compound; space group; case; theory; result; expt.
Lu3ScN; Pm-3m; at 1.5 GPa; PBEsol; computed band gap 0.00 eV; -
cubic caesium lead bromide; -; -; PBEsol; cell volume per atom 40.7 Å3/atom; volume = 40.45 Å³/atom (diffraction)